Computed values

Calculations on SbTaAs$_2$Cl$_2$ (P3m1) with PBE+D3(BJ) yield a volume of 22.6 A^3/atom.
With PBEsol, we obtain for CoIr (P6$_3$/mmc) (remark: not the ground state) a DOS within ~0.2 eV of E$_F$ of 1.392 states/eV per atom, an average electron speed at the Fermi level of 3.052 10⁵ m/s, a spin polarization near the Fermi level of -16.59 % and a largest atomic spin magnetic moment of 1.741 μB.
Calculations on ordered Al$_{0.375}$Ga$_{0.625}$N (Pmm2) with LDA yield a directional harmonic mean hole mass ⟨1/m$_h$*⟩⁻¹ of 0.493 m0.
With PBE+D3(BJ), we obtain for ordered Sn$_{0.5}$Ge$_{0.5}$STe (Pm) (under 6 GPa) a distance from S to its farthest first-shell neighbor of 2.563 Å and a volumetric strain of -13.46 %.
Calculations on HfTiCN (P3m1) with LDA yield a DOS within ~0.2 eV of E$_F$ of 0.402 states/eV per atom and an average electron speed at the Fermi level of 3.994 10⁵ m/s.
With PBE, we obtain for Sr2RhO2S2 (Imm2) (+1.5% uniaxial strain along [001]) a distance from S to its farthest first-shell neighbor of 2.651 Å and a mean transverse strain ε$_{trans}$ of -0.346 %.
Calculations on InGaAlAs$_3$ (P3m1) with GFN1-xTB (tight binding) yield a stiffness matrix element C44 of 12.63 GPa, a Poisson's ratio (Voigt–Reuss–Hill average) of 0.367, an estimated Vickers hardness (empirical correlation) of 2.659 GPa, a polycrystalline longitudinal elastic wave velocity v$_l$ of 4.072 km/s, a polycrystalline transverse sound velocity of 1.865 km/s and a θ$_D$ from elastic constants of 217.4 K.
Calculations on Pd2GeSi (P4/mmm) with PBEsol yield an in-plane ρ$_0$ × λ (⊥ c) of 9.293 10⁻¹⁶ Ω m² and a product of resistivity and electron mean free path along the c direction of 6.765 10⁻¹⁶ Ω m².
With SevenNet-l3i5 (machine-learned potential), we obtain for NaCl-type lanthanum monoarsenide (under biaxial strain of +4.5% in the (001) plane) (remark: without LO-TO splitting) a maximum zone-center phonon frequency (no LO-TO splitting) of 123 cm⁻¹.
As measured, NaAg2 (Fd-3m) has a = 7.943 Å (powder X-ray diffraction). With PBEsol, we obtain for NaAg2 (Fd-3m) a lattice parameter along the a axis of 7.847 Å, a mass per unit volume of 6.562 g/cm3 and a mean NN distance of 2.934 Å.
With PBEsol, we obtain for ordered InP$_{0.5}$As$_{0.5}$ (Cm) an enthalpy of formation of -0.20 eV per atom.
Calculations on ZrSi3C2Ge2 (P3m1) with MACE-MPA-0 (machine-learned potential) yield a stiffness matrix element C11 of 191.4 GPa, a stiffness matrix element C12 of 79.97 GPa, a stiffness matrix element C13 of 71.09 GPa, a stiffness matrix element C33 of 231.6 GPa and a stiffness matrix element C44 of -5.56 GPa.
With PBE, we obtain for LiMnF$_3$ (Pccn) a net magnetic moment μ of 1.00 μ_B/atom.
As measured, unstrained Ba3SrNb2O9 (P63/mmc) has a = 6.064, c = 15.38 Å (diffraction). Calculations on Ba$_3$SrNb$_2$O$_9$ (P6$_3$/mmc) (+0.75% uniaxial deformation along [1-100]) with PBEsol yield a lattice parameter along the a axis of 6.018 Å, a lattice constant c of 15.83 Å, a mass per unit volume of 5.574 g/cm3, a mean NN distance of 2.152 Å, a shortest center-to-vertex distance in the O coordination polyhedron of 1.875 Å and a distance from O to its farthest first-shell neighbor of 2.158 Å.
Calculations on NbPtSe$_4$ (P2$_1$/m) with LDA yield a volume of 20.7 A^3/atom.
Calculations on Mn$_3$NiAs$_2$O$_9$ (C2) with r²SCAN yield a net magnetic moment μ of 0.00 μ_B/atom.
Calculations on 2H-Si$_{0.5}$Ge$_{0.5}$ with PBE yield an enthalpy of formation of 0.05 eV per atom.
Calculations on Ba$_3$Fe$_2$O$_5$Se (P4/mmm) with r²SCAN+rVV10 yield a DOS within ~0.4 eV of E$_F$ of 0.196 states/eV per atom, a spin polarization near the Fermi level of -52.24 % and a largest atomic spin magnetic moment of 3.868 μB.
Calculations on a 2D sheet of AuHO$_2$ (uniaxial strain ε$_{xx}$ = +0.75%, x ∥ shortest lattice vector) with PBE0@PBE (remark: doubtful) yield an IP of 8.00 eV.
Calculations on Ca$_2$ZrPbO$_6$ (P4/mmm) with PW91 yield a computed bandgap of 1.84 eV.
With PBEsol, we obtain for RhAl$_3$ (Pm-3m) (+2% uniaxial deformation along [111]) a volume of 14.4 A^3/atom.
Calculations on CoRu$_2$NiSi$_4$ (Pm) with MS2 yield a DOS within ~0.2 eV of E$_F$ of 0.204 states/eV per atom, a spin polarization near the Fermi level of 25.69 % and a largest atomic spin magnetic moment of 0.572 μB.
Calculations on LaPd$_2$Si$_2$ (I4/mmm) (under biaxial strain of +1.5% in the (001) plane) with PBE yield a volume of 18.8 A^3/atom.
With r²SCAN+SOC, we obtain for ZrWGe$_4$ (P2) a DOS within ~0.4 eV of E$_F$ of 0.325 states/eV per atom.
With LDA, we obtain for cubic RbPbI3 (Pm-3m) a computed bandgap of 1.04 eV.
With SevenNet-l3i5 (machine-learned potential), we obtain for PdNiAu2Sn4 (P-3m1) a volume of 21.2 A^3/atom.
With PBEsol, we obtain for Ti$_2$NbN$_3$ (P-3m1) (under biaxial strain of +2.4% in the (0001) plane) a DOS within ~0.2 eV of E$_F$ of 0.440 states/eV per atom, a strain energy of 17.42 meV/atom and an average in-plane stress (σ$_{xx}$ + σ$_{yy}$)/2 (tensile > 0) of 11.68 GPa.
Calculations on VSSe (P3m1) (under biaxial strain of +1.6% in the (0001) plane) with PBE+D3(BJ) yield a volume of 17.7 A^3/atom.
With PBE, we obtain for Cd$_2$ZnTe$_3$ (P3m1) a lattice parameter along the a axis of 4.572 Å, a lattice constant c of 11.26 Å, a mass per unit volume of 5.484 g/cm3, a mean NN distance of 2.770 Å, a shortest center-to-vertex distance in the Cd coordination polyhedron of 2.835 Å and a distance from Cd to its farthest first-shell neighbor of 2.859 Å.
With optB88-vdW, we obtain for ordered Zn$_2$Sb$_{0.5}$As$_{0.5}$ (P4mm) a DOS within ~0.2 eV of E$_F$ of 0.331 states/eV per atom.
Calculations on W$_3$Al (Pm-3n) with PBEsol yield an enthalpy of formation of -0.08 eV per atom.
With rev-vdW-DF2, we obtain for PbSi4C4Sn (R3m) (remark: doubtful) a DOS within ~0.2 eV of E$_F$ of 0.152 states/eV per atom.